Computed values

[HSE06@PBE] GaAl2As3 (I-4m2), (100) surface, 4.0 Å film: calculated band-gap energy = 2.46 eV
[optB88-vdW] AlSe (C2/m), sheet, 4 layers: calculated band-gap energy = 1.48 eV
[HSEsol] Na4MgTe2Cl2 (I4/mmm), (100) surface, 8.8 Å film: calculated band-gap energy = 1.91 eV
[AM05] Y2TaNbO8 (Immm, No. 71): calculated band-gap energy = 2.23 eV
[GGA-PBEsol] brookite TiO2(010) surface, 13.9 Å film: calculated band-gap energy = 2.19 eV [measured: bulk TiO2 (brookite, Pbca): band gap 3.23 eV]
[PBE+D3(BJ)] NaLiCl2(11-20) surface (R-3m, No. 166), 11.3 Å film: calculated band-gap energy = 4.72 eV
[HSE06@PBE] tetragonal ZrO2(100) surface, 7.2 Å film: calculated band-gap energy = 5.32 eV [measured: bulk ZrO2 (tetragonal, P42/nmc): band gap 5.8 eV]
[HSE06@PBE] AlBN2(11-20) surface (R3m, No. 160), 8.6 Å film: calculated band-gap energy = 3.82 eV
[HSE06@PBE] In2GaAlN4 (P3m1, No. 156): calculated band-gap energy = 1.55 eV
[HSE06@PBE] matlockite-type BaFI(100) surface (P4/nmm, No. 129), 9.2 Å film: calculated band-gap energy = 4.58 eV
[HSE06@PBE] CaLaAlO4(100) surface (I4mm, No. 107), 9.3 Å film: calculated band-gap energy = 4.16 eV
[HSE06@PBE] SnSSe (P6_3mc, No. 186), free-standing 2D crystal, 2 layers: calculated band-gap energy = 1.49 eV [measured: SnSSe (alloy, P-3m1): band gap 1.59 eV (nanostructure, diffuse reflectance)]
[PBE0@PBE] wurtzite CdS(10-10) surface, 14.3 Å film: calculated band-gap energy = 3.00 eV [measured: bulk CdS (P63mc): band gap 2.42 eV (bulk)]
[PBE+D3(BJ)] Mo2S3Se (Cm), sheet, 1 layer: calculated band-gap energy = 1.70 eV [measured: Mo2S3Se (alloy, P63/mmc): optical gap 1.79 eV (1 layer, photoluminescence)]
[GGA-PBE] Ba2YNbO6 (Fm-3m), (110) surface, 12.0 Å film: calculated band-gap energy = 2.53 eV [measured: bulk Ba2YNbO6 (Fm-3m): band gap 3.8 eV (powder, diffuse reflectance)]
[DFT-LDA] Sn3SiC4 (P-43m): calculated band-gap energy = 1.72 eV
[HSE] tetragonal NaNbO3 (P4/mbm, No. 127): calculated band-gap energy = 2.93 eV [measured: NaNbO3 (Pbcm): band gap 3.26 eV]
[r²SCAN] B6As (R-3m): calculated band-gap energy = 2.91 eV [measured: band gap 3.47 eV (0 K, photoluminescence at 8-294 K)]
[GGA-PBE] RhCo2, film with its surfaces parallel to the (001) planes, about 12 Å thick ({110} on the underlying cubic axes), with Pt for the outermost Co: calculated band-gap energy = 0.00 eV
[r²SCAN] TaW2Mo (Cmm2, No. 35): calculated band-gap energy = 0.00 eV
[r2SCAN+rVV10] SnSe2, sheet: calculated band-gap energy = 1.07 eV
[WC] CdSe, film with its surfaces parallel to the (110) planes, about 9 Å thick, with Te for the outermost Se: calculated band-gap energy = 1.19 eV
[r²SCAN] IrAl, (110) film, about 11 Å thick: calculated band-gap energy = 0.00 eV
[optB88-vdW] MoReS2Se2 (Cm, No. 8), free-standing 2D crystal, 2 layers: calculated band-gap energy = 0.00 eV